DFT results

- Ti2N in R-3m, (11-20) surface, d_slab = 6.0 Å: PBEsol workfunction 3.29 eV
- TiSiC2 in P3m1, (11-20) surface, d_slab = 8.1 Å: PBE surface energy per unit area 1.84 J/m^2
- ZrTiN2 in P4/mmm, neutral oxygen interstitial defect (O_{i}), 32-atom simulation cell, with respect to the elemental phases: r2SCAN (remark: doubtful: it includes the strain energy of another functional's geometry) formation enthalpy -0.54 eV
- GeSiN2O in P21, (100) surface, d_slab = 19.2 Å: PBE0@PBE calculated Eg^dir 5.336 eV
- ZrTi2GeO8 in Pm: r2SCAN cell length a 5.993 Å, b 3.782 Å, lattice parameter c 9.088 Å
- Sn3S4Se2 in P3m1: PBE+D3(BJ) average volume per atom 23.4 Å3/atom
- TiPtGe2 in Pmn21, (100) surface, d_slab = 3.7 Å: PBE conduction band minimum below the vacuum level 4.16 eV
- HfMoSi in Pnma: SevenNet-0 (machine-learned potential) average volume per atom 16.7 Å3/atom
- beta-Sn3N4 in P63/m, (0001) surface, d_slab = 3.4 Å: PBEsol (remark: doubtful: the cells may differ in a second way, such as a distortion that only some of them made, so their differences needn't come from the stated change) IP 6.14 eV [measured: Sn3N4 (Fd-3m): ionisation energy = 5.9 eV (film)]
- ZnI2 in P42/nmc, sheet, 3 layers: SCAN IP 6.26 eV
- W2MoGe3Si3 in Cm, (010) surface, d_slab = 7.0 Å: PBE workfunction 4.33 eV
- Rh3Si2 in P-3m1, iron at the rhodium position (Fe_{Rh}) (12-fold site), sublattice concentration 1/18: r2SCAN ΔE_sub 1.42 eV